Calculated properties

| formula | symmetry | experiment | functional | remark | result |
|---|---|---|---|---|---|
| B2 HfRu | Pm-3m | a = 3.233 Å (diffraction) | vdW-DF3-opt2 | - | a 3.221 Å |
| monoclinic TlGaSe2 | C2/c | a = 10.772, b = 10.771, c = 15.636 Å (monoclinic layered, literature crystal structure, on the paper's own axes) | AM05 | it relaxed far from the starting structure | a 10.852 Å; unit-cell parameter b 10.830 Å; cell parameter along the c axis 15.776 Å; lattice parameter β 99.43 deg |
| CdCeCsSe₃ | Cmcm, no. 63 | a = 4.388, b = 15.758, c = 11.424 Å (153 K, diffraction, on the paper's own axes) | r2SCAN+D4 | - | a 4.410 Å; unit-cell parameter b 15.875 Å; cell parameter along the c axis 11.465 Å |
| tetragonal zircon BiO₄V | - | a = 7.303, c = 6.458 Å (dreyerite, zircon type) | r2SCAN | - | a 7.303 Å; cell parameter along the c axis 6.441 Å |
| cubic Laves phase Ir₂Sc | - | a = 7.348 Å (C15) | PBE+D3 | - | a 7.336 Å |
| hexagonal InSc₃ | - | a = 6.421, c = 5.183 Å (diffraction) | BEEF-vdW | - | a 6.425 Å; cell parameter along the c axis 5.231 Å |
| FeGa₃ | P4₂/mnm, no. 136 | a = 6.263, c = 6.555 Å (diffraction) | r2SCANh | - | a 6.166 Å; cell parameter along the c axis 6.461 Å |
| orthorhombic CaO₃Zr | Pnma, no. 62 | a = 4.02 Å (perovskite, pseudocubic cell, on the paper's own axes) | revPBE+D3 | - | a 5.769 Å; unit-cell parameter b 8.009 Å; cell parameter along the c axis 5.573 Å |
| Sr2CaWO6 | P21/c | a = 5.77, b = 5.854 Å (powder X-ray diffraction, on the paper's own axes) | PBEsol | - | a 5.722 Å; unit-cell parameter b 5.859 Å; cell parameter along the c axis 9.969 Å; lattice parameter β 125.19 deg |
| B2 PtSc | Pm3̄m, no. 221 | a = 3.268 Å (diffraction) | PBE | - | a 3.304 Å |
| defect chalcopyrite CdIn₂Te₄ | I4̄, no. 82 | a = 6.205, c = 12.41 Å (defect chalcopyrite, 298 K) | LDA | - | a 6.152 Å; cell parameter along the c axis 12.279 Å |
| tetragonal C₂Sr | I4/mmm, no. 139 | a = 4.11 Å | PBE | - | a 4.123 Å; cell parameter along the c axis 6.806 Å |